First-principles data

Formula  Symmetry  Case  Method  Remark  Result  observed
Pd3TlH  Pm-3m  Ge substituting for Tl, 1 in 7  r2SCAN  -  cell length a 4.077 Å; ⟨dNN⟩ (dopant site, 12-fold coordination) 2.819 Å; atomic volume change ΔΩ/Ω0 -1.408 %  -
tetragonal Ta₂WCu  P4/mmm  (1 1 0) slab, slab thickness = 4.6 Å  HSE06  -  calculated band-gap energy 0.00 eV  -
Sn3Te  P4/mmm  Sb substituting for Sn (next to 4 Sn and 2 Te), 1 in 24  optPBE-vdW  doubtful: it includes the strain energy of another functional's geometry  energy of substitution 0.11 eV  -
tetragonal Sr₂AsBr  I4₁/amd  -  PBEsol  -  elastic stiffness coefficient c44 15.25 GPa; maximum phonon frequency at Γ (simulation cell) 168.9 cm-1; Voigt-Reuss-Hill Poisson ratio ν_VRH 0.232; aggregate compressional wave velocity VP 3.707 km s⁻¹; speed of sound (shear waves, polycrystal) 2.190 km s⁻¹; Debye temperature ΘD from the average sound velocity 228.6 K  -
olivine-type CoPO₄  -  -  PBEsol  not the ground state; doubtful: the moment doesn't fit the electron count, so bands are partly filled on this k-mesh  largest local magnetic moment (spin contribution) 2.862 Bohr magnetons  ordered moment = 3.1 μB (for Co, neutron powder diffraction)
Ti2AlC  R-3m  neutral N interstitial, 28-atom cell, from the pure elements  PET-OMAD-S (machine-learned potential)  -  energy of formation -1.67 eV  -
tetragonal BaMg₂AgZn  I4mm  Cd replacing Ag, sublattice concentration 1/9  r2SCAN  -  cell length a 4.624 Å; length of lattice vector c 12.38 Å; ⟨dNN⟩ (dopant site, 5-fold coordination) 2.918 Å; atomic volume change ΔΩ/Ω0 0.633 %  -
tetragonal Mg₅Pt₃  I4/mcm  -  EAM (force field)  doubtful: it relaxed to a cell whose proportions differ from the given one's by over 8%; without LO-TO splitting  highest Γ-point phonon frequency 618 cm-1  -
tetragonal WRu₄Al₃  I4/mmm  Cd replacing Al (site 1 of 2), sublattice concentration 1/12  r2SCAN  -  cell length a 4.279 Å; length of lattice vector c 12.08 Å; ⟨dNN⟩ (dopant site, 8-fold coordination) 2.680 Å; atomic volume change ΔΩ/Ω0 1.125 %  -
orthorhombic LiTiNO  Pmmn  neutral N vacancy defect, 32-site supercell, all Δμ = 0 relative to the elemental phases  r2SCAN  doubtful: it includes the strain energy of another functional's geometry  energy of formation 3.11 eV  -
orthorhombic CaLaAgSe₃  Cmcm  neutral La vacancy defect, 36-site supercell, all Δμ = 0 relative to the elemental phases  r2SCAN  doubtful: the cell's symmetry or starting geometry may have kept it from a lower structure  energy of formation 8.19 eV  -
Zr6InAl  Pm-3  -  PBEsol  -  N(E) within ~0.4 eV of EF 1.109 states/eV per atom  -
Ag2Cu5  R-3m  (0001) surface, 14.8 Å film  vdW-DF-cx  doubtful: it includes the strain energy of another functional's geometry  surface energy per unit area 1.24 J/m²  -
triclinic In₂Ga₂Al₃Sb₇  P1  As replacing Sb (site 3 of 7), sublattice concentration 1/14  LDA  doubtful: it includes the strain energy of another functional's geometry  energy of substitution -0.22 eV  -
trigonal TiTa₅Al₂C₄  P3̄m1  vanadium replacing Ta (site 2 of 3), sublattice concentration 1/20  r2SCAN+SOC  doubtful: it includes the strain energy of another functional's geometry  energy of substitution 0.25 eV  -
rhombohedral InGaZnO₄  R3m  B replacing Zn, sublattice concentration 1/4  PBEsol  -  energy of substitution -0.37 eV  -
trigonal ordered Cd₀.₇₅Zn₀.₂₅S₀.₇₅Te₀.₂₅  P3m1  neutral Te antisite on the S site (next to 4 Cd), 32-site supercell, all Δμ = 0 relative to the elemental phases  r2SCAN  -  energy of formation 0.84 eV  -
VMn3Te8  R-3m  sheet, 1 layer  vdW-DF-C09  -  N(E) within ~0.2 eV of EF 0.555 states/eV per atom; spin polarization near the Fermi level 49.33 %; largest local magnetic moment (spin contribution) 3.110 Bohr magnetons  -
BeSnPAs  I212121  In substituting for Sn, 1 in 10  r2SCAN  -  calculated max. energy gap near EF 0.999 eV; calculated HOMO-LUMO energy gap ΔEHL 0.000 eV  -
rhombohedral Li₂HfTeO₆  R3  neutral Hf vacancy defect, 70-site supercell  r2SCAN  -  mean radial displacement of the defect's first coordination shell (positive outward) 0.132 Å; maximum host-atom displacement Δr_max 0.687 Å  -
tetragonal Mo₂RuCu  P4mm  (1 1 0) slab, slab thickness = 4.5 Å  HSE06  doubtful: it includes the strain energy of another functional's geometry  surface energy per unit area 2.01 J/m²  -
tetragonal Pd₃CuGa₂  P4/mmm  (1 1 0) slab, slab thickness = 8.8 Å  PBEsol  -  workfunction 4.86 eV  -
tetragonal CoCuIn₂  P4/mmm  Au replacing Cu, sublattice concentration 1/8  r2SCAN  -  cell length a 3.216 Å; length of lattice vector c 6.220 Å; ⟨dNN⟩ (dopant site, 14-fold coordination) 2.993 Å; atomic volume change ΔΩ/Ω0 1.505 %  -
CoCu2  P-6m2  (11-20) surface, 4.9 Å film  HSEsol  -  workfunction 4.38 eV  -
cubic CoGaSn  F4̄3m  Al replacing Ga, sublattice concentration 1/8  r2SCAN  -  cell length a 5.876 Å; ⟨dNN⟩ (dopant site, 4-fold coordination) 2.549 Å; atomic volume change ΔΩ/Ω0 -0.038 %  -
orthorhombic Zn₂SnO₄  Cmmm  -  HSE06  -  mean atomic volume 11.8 Å^3/atom  -
α-Zn₃P₂  P4₂/nmc  Se replacing P (site 2 of 3), sublattice concentration 1/16  LDA  -  calculated max. energy gap near EF 0.203 eV; calculated HOMO-LUMO energy gap ΔEHL 0.000 eV  undoped Zn3P2 (P42/nmc): band gap = 1.5 eV (300 K, direct)
monoclinic ScHf₂NbO₈  C2  F replacing O (4-fold site), sublattice concentration 1/16  BEEF-vdW  -  total spin moment per cell 1 Bohr magnetons; largest local magnetic moment (spin contribution) 0.695 Bohr magnetons  -
rhombohedral Sr₂AuN  R3m  (112̄0) slab, slab thickness = 3.8 Å  optB88-vdW  -  ionization potential 2.32 eV  -
tetragonal MgNi₉Ge₂  P4/mmm  neutral Ge vacancy defect, 48-site supercell, all Δμ = 0 relative to the elemental phases  PET-OMat-S (machine-learned potential)  -  energy of formation 3.10 eV  -
tetragonal RhPt  P4/nmm  (0 0 1) slab, slab thickness = 7.7 Å  PBEsol  -  workfunction 5.60 eV  -
MgCuAs  -  (112̄0)-oriented film, thickness ≈ 8 Å, indices referred to the ordered cell, Hg substituted for the outermost Mg  PBEsol  -  EA 4.53 eV  -